{"formula": "InAgOTe", "sg": "P3m1", "case": "on the lattice of YAgOTe", "xc": "HSEsol", "calculated band gap [eV]": 0.0}
{"formula": "Pt₃Fe₂Ni", "sg": "Pmm2, #25", "xc": "GGA-PBEsol", "density of states within about 0.2 eV of the Fermi level [states/eV per atom]": 0.858, "spin polarisation near the Fermi level [%]": -23.18, "largest spin moment on one atom [μB]": 2.933}
{"formula": "TaS2", "sg": "R-3m", "xc": "PBE+D3(BJ)", "volume [Å³/atom]": 19, "measured": "TaS2 (Fmm2): volume = 35.06 Å³/atom (diffraction)"}
{"formula": "bcc Fe", "sg": "Im3̄m, #229", "xc": "r²SCAN", "elastic constant C12 [GPa]": 144.0, "elastic constant C44 [GPa]": 96.58, "largest spin moment on one atom [μB]": 2.736, "Poisson's ratio (Hill average)": 0.329, "longitudinal speed of sound in a polycrystal [km/s]": 5.685, "transverse speed of sound in a polycrystal [km/s]": 2.872, "measured": "C12 = 135 GPa (α, single crystal, 298 K), C44 = 116 GPa (bcc, 250 K), ordered moment = 2.2 μB (bcc, for Fe, 0 K, neutron diffraction), Poisson's ratio = 0.29 (α, 298 K), longitudinal speed of sound = 5900 m/s, or 5.9 km/s (298 K), transverse speed of sound = 3.24 km/s (α, 298 K)"}
{"formula": "La2HfN2S2", "sg": "P-6m2", "xc": "r2SCAN+rVV10", "calculated band gap [eV]": 0.4}
{"formula": "AgCd", "sg": "Pm-3m", "xc": "r2SCAN+rVV10", "density of states within about 0.2 eV of the Fermi level [states/eV per atom]": 0.242}
{"formula": "CuTe", "sg": "P6₃/mmc, #194", "xc": "LDA", "density of states within about 0.4 eV of the Fermi level [states/eV per atom]": 0.307}
{"formula": "antiperovskite Sc₃BPb", "xc": "PET-OMAD-S (machine-learned potential)", "volume [Å³/atom]": 20, "measured": "volume = 19.75 Å³/atom (diffraction)"}
{"formula": "KCaZrTaO₆", "sg": "F4̄3m, #216", "xc": "GGA-PBEsol", "remark": "doubtful", "hole mass (harmonic mean over directions) [m_e]": 1.380}
{"formula": "InGaS2", "sg": "R3m", "xc": "PBE+D3(BJ)", "energy of formation [eV/atom]": -0.6}
{"formula": "YLuSi2O7", "sg": "C2", "xc": "LAK", "calculated band gap [eV]": 5.5}
{"formula": "MoTa₂VO₈", "sg": "Cm, #8", "case": "(001) biaxial strain, ε = +1%", "xc": "HSEsol", "net moment [μB/atom]": 0.2}